* beta-ZrSi, (010) plane strained biaxially by +1%: OFR2 cell volume per atom 18 Å³ per atom; vs experimental value: unstrained ZrSi (Cmcm): volume 17.49 Å³/atom (diffraction)
* trigonal Cu₂Mg₂Ba₃As₄ (P3̄m1, trigonal): PET-OMat-S (machine-learned potential) bulk elastic modulus 49 GPa
* monoclinic Pb₃Sr₂GeSb₃As (Cm, monoclinic): HSE06 calculated band gap 0.2 eV
* rhombohedral Pt₃Y₂Si (R3̄m, rhombohedral): optB88-vdW formation enthalpy -1.1 eV atom⁻¹
* rock-salt InP (Fm-3m): SCAN electronic DOS in a window of about ±0.2 eV centered on the Fermi energy 0.507 states/eV per atom, mean carrier speed at the Fermi energy 7.272 10⁵ m/s
* tetragonal AlMnV (I4mm, tetragonal): r²SCAN formation enthalpy -0.2 eV atom⁻¹
* orthorhombic MgCaBa (Imma, orthorhombic): GGA-PBEsol (remark: without LO-TO splitting) highest optical phonon frequency at Γ 203 1/cm
* monoclinic Al₂In₂NAs₃ (Cm, monoclinic): HSE06 formation enthalpy -0.3 eV atom⁻¹